SOGGA gives AgAu5Cd2 (I4/mmm) a density of states within about 0.2 eV of the Fermi level of 0.298 states/eV per atom.
PBEsol gives Cu3Au2Sn (C2/m) ((010) biaxial strain, ε_∥ = -3%, ε_⊥ = 0) a density of states within about 0.2 eV of the Fermi level of 0.290 states/eV per atom, an energy relative to the unstrained cell of 27.07 meV/atom and a mean in-plane stress, positive in tension of -10.31 GPa.
MS0 predicts that In4GaN2Sb3 (R3m) (remark: doubtful) has a density of states within about 0.2 eV of the Fermi level of 0.197 states/eV per atom.
optB88-vdW gives fct CoPt (under uniaxial strain of -2% in the [001] direction) a density of states within about 0.2 eV of the Fermi level of 1.198 states/eV per atom, a mean Fermi velocity of 3.681 10⁵ m/s, a spin polarisation near the Fermi level of -63.77 %, a largest spin moment on one atom of 1.831 μB, an energy relative to the unstrained cell of 3.576 meV/atom and a uniaxial stress, positive in tension of -4.041 GPa. As measured, CoPt (P4/mmm) has an ordered moment of 1.7 μB (for Co, on a powder).
vdW-DF2 predicts that L12 Pt3Cd has a density of states within about 0.2 eV of the Fermi level of 1.095 states/eV per atom.
r2SCAN predicts that PtRh3 (Cmmm) has a density of states within about 0.2 eV of the Fermi level of 1.478 states/eV per atom, a mean Fermi velocity of 4.140 10⁵ m/s, a shear modulus (Hill average) of 140.8 GPa, a Young's modulus (Hill average) of 361.8 GPa, a Poisson's ratio (Hill average) of 0.285 and a longitudinal speed of sound in a polycrystal of 5.629 km/s.
rVV10 predicts that LaYAuPd (F-43m) (on the lattice of LaYIrPd) has a density of states within about 0.2 eV of the Fermi level of 0.828 states/eV per atom and a mean Fermi velocity of 4.420 10⁵ m/s.
LDA gives AuZn4 (I4/mmm) a density of states within about 0.2 eV of the Fermi level of 0.246 states/eV per atom.
PBEsol gives Mn4Al3Si (P4/mmm) (ε_biax = +1.5% in the (001) plane) a density of states within about 0.2 eV of the Fermi level of 0.838 states/eV per atom, a spin polarisation near the Fermi level of -73.72 %, a largest spin moment on one atom of 1.964 μB, an energy relative to the unstrained cell of 1.795 meV/atom and a mean in-plane stress, positive in tension of 1.657 GPa.
r2SCAN gives Nb2RuNi (P4/mmm) (on the lattice of W2RuNi) a density of states within about 0.2 eV of the Fermi level of 0.770 states/eV per atom, a mean Fermi velocity of 5.733 10⁵ m/s and a largest spin moment on one atom of 0.000 μB.
PBEsol predicts that RaCd2Bi2 (P-3m1) has a density of states within about 0.2 eV of the Fermi level of 0.079 states/eV per atom, a shear modulus (Hill average) of 5.84 GPa, a Young's modulus (Hill average) of 16.60 GPa, an elastic constant C11 of 60.48 GPa, an elastic constant C12 of 24.32 GPa and an elastic constant C13 of 23.09 GPa.
BEEF-vdW gives YPdMgGe2 (I-4m2) a density of states within about 0.2 eV of the Fermi level of 0.229 states/eV per atom.
MS-PBEl predicts that YScTi (I4mm) (in the unit cell of YScZr) has a density of states within about 0.2 eV of the Fermi level of 1.786 states/eV per atom and a mean Fermi velocity of 1.843 10⁵ m/s.
PBEsol+SOC predicts that Sn3Se4Te2 (P-3m1) (in the unit cell of Pt3Se4Te2) has a density of states within about 0.2 eV of the Fermi level of 0.328 states/eV per atom.
HSEsol predicts that TaVWRu (P4mm) has a density of states within about 0.2 eV of the Fermi level of 0.270 states/eV per atom and a mean Fermi velocity of 4.335 10⁵ m/s.
WC predicts that Pt2B (P6_3/mmc) (+3.38% shear, axes [0001] and [11-20]) has a density of states within about 0.2 eV of the Fermi level of 0.580 states/eV per atom.
BLYP predicts that ordered Mo0.375W0.625 (Cmmm) (in the unit cell of Ta3W5) has a density of states within about 0.2 eV of the Fermi level of 0.496 states/eV per atom.
r2SCAN gives VO2 (Fm-3m) a density of states within about 0.2 eV of the Fermi level of 0.628 states/eV per atom, a mean Fermi velocity of 1.478 10⁵ m/s, a spin polarisation near the Fermi level of 99.99 % and a largest spin moment on one atom of 1.057 μB.
r2SCAN+D3(BJ) gives NbVInC (P-3m1) a density of states within about 0.2 eV of the Fermi level of 0.599 states/eV per atom.
vdW-DF2 gives Nb2Cu3 (Immm) a density of states within about 0.2 eV of the Fermi level of 0.788 states/eV per atom.
PBEsol gives L10 VPt (ε_biax = +2% in the (001) plane) a density of states within about 0.2 eV of the Fermi level of 0.796 states/eV per atom, a mean Fermi velocity of 3.987 10⁵ m/s, an energy relative to the unstrained cell of 17.97 meV/atom and a mean in-plane stress, positive in tension of 9.372 GPa.
LDA predicts that TiCoNiAl (Pmmm) has a density of states within about 0.2 eV of the Fermi level of 0.781 states/eV per atom and a mean Fermi velocity of 3.383 10⁵ m/s.
PBEsol gives V3Ga (Pm-3n) (in the unit cell of Nb3Ga) a density of states within about 0.2 eV of the Fermi level of 1.607 states/eV per atom, a spin polarisation near the Fermi level of -35.74 % and a largest spin moment on one atom of 0.513 μB.
HSE06 predicts that IrAuIn2 (Fm-3m) has a density of states within about 0.2 eV of the Fermi level of 0.327 states/eV per atom and a mean Fermi velocity of 10.67 10⁵ m/s.